DFT results

Sb3Te5 (C2/m) by r2SCAN+rVV10 -> energy of formation -0.11 eV/atom
VCu2Zn (I4/mmm) by DFT (r2SCAN) -> volume 12.6 Å³/atom
CrHfTiO7 (P-1) by r2SCAN+rVV10 -> volume 12.3 Å³/atom
BaYGaTe4 (Pnma) by DFT (r2SCAN) -> density 4.94 g/cm³, cohesive energy 3.90 eV/atom
FeOsO4 (P2/c) by DFT (r2SCAN) -> energy of formation -1.35 eV/atom
Cr8GaGe3C4 (Pmm2) by PBEsol+DMFT at 600 K with a fixed double counting, paramagnetic -> paramagnet's gap by DMFT 0.0 eV, mass enhancement by DMFT 1.70, electronic heat capacity coefficient γ by DMFT, per formula unit 62.6 mJ/(mol K²), largest instantaneous local moment along one axis by DMFT 2.10 μB, paramagnet's largest lasting local moment along one axis by DMFT 0.70 μB
BaLaV2O6 (P4/mmm), double counting: following, bands: pbesol, kelvin: 600 by PBEsol+DMFT at 600 K -> magnetic ions' share of the states at the poorer edge of the gap by DMFT, taken as 0 if there is no gap or a wide band sets it 0.00 %
C-type ferric metaphosphate by r2SCAN+U -> bulk modulus 57 GPa
NaOsO3 (Pnma) by DFT (r2SCAN) -> bulk modulus 167 GPa; vs expt.: bulk modulus = 152 GPa (orthorhombic perovskite, synchrotron XRD compression to 41 GPa)
Co3Ni(20-21) slab (P6_3/mmc) by DFT (r2SCAN) -> surface energy 2.57 J/m2
W6Mn23 (Fm-3m), no spin by DFT (r2SCAN) -> energy of formation 0.43 eV/atom
HfSnMoTe6 (P3) by r2SCAN+rVV10 -> density 6.93 g/cm³, states at Fermi level 0.14 per eV per atom